Crystal & Symmetry & Case & Theory & Remark & Result & observed \\
\hline
orthorhombic NbTaV$_2$Si$_4$ (niobium tantalum vanadium silicide) & Pmmm, No. 47 & - & PET-MAD-S 1.6 (machine-learned potential) & - & average volume per atom 14.3 A^3/atom & - \\
hexagonal NaZnP (sodium zinc phosphide) & P6$_3$mc, No. 186 & - & DFT-PBEsol & - & bulk elastic modulus 42 GPa & - \\
spinel ZnCr2S4 & Fd-3m & -2.4% biaxial strain in the (001) plane & CHGNet 0.3.0 (machine-learned potential) & - & average volume per atom 17.6 A^3/atom & unstrained ZnCr2S4 (Fd-3m): volume 17.78 Å³/atom (diffraction) \\
orthorhombic GeSiO$_4$ & Cmmm, No. 65 & uniaxially strained by -0.8% along [100] & DFT-PBEsol & - & calculated band gap 3.08 eV & - \\
trigonal Hg$_2$Zn$_4$Se$_3$Te$_3$ & P3m1, No. 156 & - & SevenNet-l3i5 (machine-learned potential) & - & average volume per atom 28.9 A^3/atom & - \\
calcite-type AlBO3 & R-3c & +1.5% biaxial strain in the (0001) plane & PET-OMat-S (machine-learned potential) & - & E$_{strained}$ − E$_{unstrained}$ 6.699 meV per atom; mean biaxial stress (tension positive) 8.707 GPa & - \\
tetragonal BaSrTi$_2$O$_6$ (barium strontium titanium oxide) & P4/mmm, No. 123 & ε$_{biax}$ = -1.2% in the (100) plane & DFT-PBEsol & - & E$_{strained}$ − E$_{unstrained}$ 4.460 meV per atom; mean biaxial stress (tension positive) -4.706 GPa & - \\
Pb2ZrHfO6 & P4mm & - & SevenNet-l3i5 (machine-learned potential) & - & lowest zone-centre optic mode frequency (negative when imaginary) -48.96 cm⁻¹ & - \\
rhombohedral Na$_2$CdSe$_2$O$_6$ & R$\bar{3}$m, No. 166 & - & PW91 & doubtful: it includes the strain energy of another functional's geometry & enthalpy of formation -1.16 eV per atom & - \\
tetragonal ZrTiN$_2$ (zirconium titanium nitride) & P4/mmm, No. 123 & ε$_{biax}$ = -0.8% in the (001) plane & LAK & - & DOS within ~0.2 eV of E$_F$ 0.420 states/eV per atom; mean carrier speed at the Fermi energy 7.264 10⁵ m/s; E$_{strained}$ − E$_{unstrained}$ 3.080 meV per atom; mean biaxial stress (tension positive) -5.321 GPa & - \\
hexagonal LiCuS (lithium copper sulfide) & P6$_3$/mmc, No. 194 & ε$_{biax}$ = +1% in the (0001) plane & DFT-PBE & - & cell parameter a 3.917 Å; unit cell dimension c 6.921 Å; theoretical density 3.704 g/cm^3; average distance from each atom to its closest neighbor 2.457 Å; smallest first-neighbour distance of sulfur 2.261 Å; distance from S to its farthest first-shell neighbor 2.261 Å & - \\
orthorhombic TiIrSi$_2$ (titanium iridium silicide) & Pmmm, No. 47 & - & DFT-r2SCAN & - & DOS within ~0.2 eV of E$_F$ 0.477 states/eV per atom; mean carrier speed at the Fermi energy 4.821 10⁵ m/s & - \\